Simulation summary

Calculations on Cu substituting for As in MgAs2 (space group I4122, #98) with r2SCAN, against HSE06's band edges yield a defect's donor level, below the conduction-band bottom of 1.43 eV and a defect's deepest level, from the nearer band edge of 0.05 eV. With DFT (r2SCAN), we obtain for Y5Mg24 (space group I-43m) a density of 2.39 g/cm³, an energy above competing phases of 10 meV/atom, a cohesive energy of 2.19 eV/atom and a states at Fermi level of 0.62 per eV per atom. With the study of doping limits (r2SCAN, against HSE06's band edges), we obtain for Ag2CuPS4 (space group I-4, #82) a n-type doping limit below the conduction-band bottom of 1.23 eV, a p-type doping limit above the valence-band top of -0.41 eV and a lower doping limit of -0.41 eV. Calculations on La3AcO4Cl4 (space group Pmm2, #25) with r2SCAN+rVV10 yield a volume of 19.8 Å³ per atom. Experimentally, Bi3SbO7 (P-1) has a volume of 14.88 Å³/atom (diffraction). With DFT (r2SCAN), we obtain for Bi3SbO7 (space group P-1, #2) a volume of 15.0 Å³ per atom. With r2SCAN, against HSE06's band edges, we obtain for an interstitial H atom in Na3TcN3 (space group P21/c, #14) a defect's donor level, below the conduction-band bottom of 1.04 eV, a defect's deepest level, from the nearer band edge of 1.04 eV and a defect's acceptor level, above the valence-band top of 2.00 eV. With HSE06 (on a learned potential's structures, which DFT didn't relax again where its forces were small, with any size correction from that potential's own relaxations, and in HSE06's lattice), we obtain for Ca6ScCr(BO3)6 (space group R-3, #148) a migration barrier for interstitial Cu along the easiest path, by HSE06 of 0.525 eV. Calculations on CaY2O4 (space group Fd-3m) with DFT (r2SCAN) (remark: without LO-TO splitting) yield a highest zone-center phonon frequency of 561 cm⁻¹. Calculations on a (110)-oriented ordered CdSn0.5Si0.5N2 surface (space group Pmn21, #31) with DFT (r2SCAN) yield a surface energy of 1.43 J/m². With hybrid DFT (HSE06), we obtain for K3GdI3Br3 (space group R3, #146) a calculated band gap of 4.66 eV. Calculations on a (0001)-oriented Ca2NiRh3 surface (space group R-3m, #166) (spin polarization neglected) with DFT (r2SCAN) yield a surface energy of 1.45 J/m². Calculations on a (111)-oriented Mn3Ni12As surface (space group Im-3m, #229) with DFT (r2SCAN) yield a work function of 4.70 eV. Calculations on a (001)-oriented Ag3GeTe4 surface (space group I-42m, #121) with RPBE (remark: relaxed again to a volume 10% larger than its try's) yield an adsorption energy of H by RPBE of 0.16 eV. In the lab, Cd4SiSe6 (Cc) shows a density of 5.58 g/cm³ (α, monoclinic, X-ray density, X-ray diffraction). With r2SCAN+rVV10, we obtain for Cd4SiSe6 (space group Cc) a density of 5.52 g/cm³, an energy above competing phases of -15 meV/atom and a cohesive energy of 3.08 eV/atom. With r2SCAN+rVV10, we obtain for the (211) surface of Rb2CdSnTe4 (space group I-42m) a surface energy of 0.38 J/m². With DFT (r2SCAN), we obtain for ZrZn2Ga (space group P4/mmm, #123) a density of 7.38 g/cm³, an energy above competing phases of -11 meV/atom, a cohesive energy of 3.33 eV/atom and a states at Fermi level of 0.29 per eV per atom. Calculations on a (010)-oriented Hf3SnO8 surface (space group P-1, #2) with DFT (r2SCAN) yield a surface energy of 1.51 J/m². Calculations on the (0001) surface of CuGeAsSe (space group R3m) with RPBE (remark: on the As side of (0001), next to As and Ge, at a higher saddle than the lowest, with the bond at 1.39 Å) yield a transition-state energy for splitting O2 in RPBE of 1.505 eV. Calculations on ordered Al2CSe0.5S0.5 (space group I-4, #82) with r2SCANh yield a formation energy of -0.66 eV per atom. Calculations on Cu8Al15VO32 (space group C2/m, #12) with r2SCAN+U yield a density of 4.65 g/cm³ and an energy above competing phases of 55 meV/atom. With r2SCAN+rVV10, we obtain for a (11-20)-oriented ordered Ga0.5Al0.5Sb surface (space group R3m, #160) a semilocal electron affinity of 3.95 eV and a semilocal ionisation energy of 4.81 eV. Calculations on orthorhombic lithium magnesium nitride with r2SCAN+rVV10 yield a bulk modulus of 105 GPa. Calculations on Sc2OsZn (space group Fm-3m) with DFT (r2SCAN) yield a formation energy of -0.47 eV per atom. Calculations on RbInTe2 (space group I4/mcm, #140) with G0W0 from r2SCAN (with r2SCAN's spin-orbit coupling added) yield a calculated excess of the least direct gap over the band gap by G0W0 with spin-orbit coupling of 0.53 eV.